| compound | symmetry | case | functional | remark | result | measured |
|---|---|---|---|---|---|---|
| Mg3PdCu8 | P-4m2 | - | revPBE | doubtful: it includes the strain energy of another functional's geometry | formation energy -0.14 eV per atom | - |
| BaSrMn2O6 | P4/mmm | - | PBE | not the ground state | net magnetic moment 0.61 μB per atom | - |
| Hf3SnO8 | Pmm2 | - | r2SCAN | - | calculated smallest direct gap 3.483 eV | - |
| TiMoS4 | P2/m | +2% (001) biaxial strain | PBE+D3(BJ) | - | density of states within about 0.2 eV of the Fermi level 0.600 states/eV per atom; energy relative to the unstrained cell 7.178 meV/atom; mean in-plane stress, positive in tension 3.264 GPa | - |
| CdMnTi2O6 | R3 | +1.5% equibiaxial strain in (0001), other strain components zero | PBE | - | net magnetic moment 0.50 μB per atom | - |
| marcasite-type FeSe2 | Pnnm | - | r2SCAN | doubtful | volume 16.4 Å³ per atom | volume = 16.48 Å³/atom (50 K, diffraction) |
| SrCaNb2O6 | P4/mmm | - | SevenNet-0 (machine-learned potential) | without LO-TO splitting | highest zone-center phonon frequency 660 cm⁻¹ | - |
| CuSn | P6/mmm | - | SevenNet-0 (machine-learned potential) | - | volume 19.5 Å³ per atom | CuSn (P63/mmc): volume = 19.33 Å³/atom (diffraction) |
| Pb2BiNbO6 | P4/mmm | - | PBEsol | - | formation energy -1.48 eV per atom | - |
| BiNbC2 | P3m1 | - | PBE+D3(BJ) | - | density 7.976 g/cm³; mean distance to the nearest neighbour 2.186 Å; lattice constant a 3.604 Å; lattice constant c 12.06 Å; mean distance from the Nb site to its first shell of neighbours 2.124 Å | - |
| SrHfCu10 | P6/mmm | - | SevenNet-l3i5 (machine-learned potential) | - | shear modulus (Hill average) 36.15 GPa; Young's modulus (Hill average) 97.71 GPa; elastic constant C11 152.7 GPa; elastic constant C12 87.19 GPa; elastic constant C13 81.94 GPa; elastic constant C33 180.0 GPa | - |
| scheelite-type NaLaW2O8 | I-4 | - | PET-OMat-S (machine-learned potential) | - | volume 14.4 Å³ per atom | - |
| YMnGa | P4/nmm | - | LDA | - | net magnetic moment 0.82 μB per atom | - |
| Na3OCl | Pm-3m | - | r2SCAN | - | lowest optical phonon at the zone centre (negative if imaginary) 78.37 cm⁻¹; mean electronic relative permittivity 2.654; long-wavelength refractive index (mean over directions) 1.629; birefringence (extraordinary less ordinary index) 0.000 | - |
| cubic PbZrO3 | - | - | revTPSS | - | mean electron effective mass 0.26 electron masses | - |
| ScNbO4 | P-4m2 | at 3 GPa | PBEsol | - | lowest optical phonon at the zone centre (negative if imaginary) -134.7 cm⁻¹; mean electronic relative permittivity 6.875 | - |
| cubic perovskite BaTiO3 | - | +2.25% shear deformation between [001] and [110] | GW (G0W0@PBE) | - | calculated smallest direct gap 3.043 eV | unstrained BaTiO3 (Pm-3m): band gap = 3.41 eV (thermal gap from high-temperature equilibrium conductivity (above 600 C), conductivity minimum vs PO2) |
| calcite-type GaBO3 | - | - | mBJ | doubtful | hole mass (harmonic mean over directions) 2.246 m_e | - |
| cubic CsPbF3 | Pm-3m | +0.75% (001) biaxial strain | PBEsol | - | density 5.879 g/cm³; mean distance to the nearest neighbour 2.606 Å; shortest distance from F to its first shell of neighbours 2.394 Å; longest distance from F to its first shell of neighbours 2.420 Å; strain normal to the (001) plane -0.315 % | unstrained CsPbF3 (Pm-3m): density = 6 g/cm³ |
| Sn5Ge4Si | Cm | +1% uniaxial strain along [010] | GFN1-xTB (tight binding) | - | volume 28.0 Å³ per atom | - |
| PbSnBi2 | R3m | - | LDA | - | density of states within about 0.2 eV of the Fermi level 0.530 states/eV per atom; mean Fermi velocity 10.01 10⁵ m/s | - |
| RuFeBr6 | - | nanosheet, biaxially strained in plane by -0.8% | PBEsol | doubtful | net magnetic moment 0.47 μB per atom | - |
| VCrCl6 | - | nanosheet, -1% in-plane uniaxial strain perpendicular to the shortest lattice vector | r2SCAN | - | electron affinity 5.75 eV | - |
| SrMg4Si3 | P4/mmm | - | PBEsol | - | formation energy -0.29 eV per atom | - |
| InGa2SbBi2 | P3m1 | - | PET-OMAD-S (machine-learned potential) | - | shear modulus (Hill average) 17.81 GPa; Young's modulus (Hill average) 46.57 GPa; elastic constant C11 68.68 GPa; elastic constant C12 28.49 GPa; elastic constant C13 23.60 GPa; elastic constant C33 74.60 GPa | - |
| ordered Hf0.75Ti0.25S2 | - | nanosheet, biaxially strained in plane by +2% | PBEsol | - | calculated band gap 0.71 eV | - |
| ordered Ta0.4Nb0.6As | R-3m | - | r2SCAN | - | volume 18.3 Å³ per atom | - |
| AlN | - | uniaxial strain ∥ [11-20]: +1% | GW (G0W0@PBE) | - | calculated band gap 5.42 eV | unstrained AlN (2H, P63mc): band gap = 6.2 eV (300 K) |
| ordered ZnSe0.5Te0.5 | P3m1 | +2% (10-10) biaxial strain | HSE06@PBE | - | calculated band gap 1.01 eV | unstrained ZnSe0.5Te0.5 (alloy, F-43m): band gap = 2.3 eV |
| ordered In0.5Ga0.5Se | R3m | +2% equibiaxial strain in (0001), other strain components zero | LDA | doubtful: the gap is so narrow that the bands may be crossed or inverted | calculated band gap 0.07 eV | - |
| TiAlN2 | Pmmn | - | PBEsol | - | volume 8.8 Å³ per atom | - |
| InScSTe2 | - | nanosheet | LAK | doubtful | ionization potential 5.31 eV | - |